r²SCAN shifted to the HSE06 gap run on KBi(SO₄)₂ in R32 finished: refractive index at 589 nm (across c) = 1.75, refractive index at 589 nm (along c) = 1.79
r²SCAN shifted to the HSE06 gap run on perovskite TbScO₃ finished: refractive index at 589 nm (along a) = 2.05, refractive index at 589 nm (along b) = 2.00, refractive index at 589 nm (along c) = 2.05; vs measured: TbScO3 (Pnma): refractive index 2.11 (film, ellipsometry at 400 nm)
r²SCAN+U+rVV10 shifted to the HSE06 gap run on MgCrCl₄ in C2/c finished: refractive index at 589 nm (nearly perpendicular to the bc plane) = 1.74, refractive index at 589 nm (along b) = 1.79, refractive index at 589 nm (at 3° from c) = 1.81
r²SCAN shifted to the HSE06 gap run on La₃Ta₂O₂N₅ in I4/mmm finished: refractive index at 589 nm (across c) = 3.03, refractive index at 589 nm (along c) = 2.87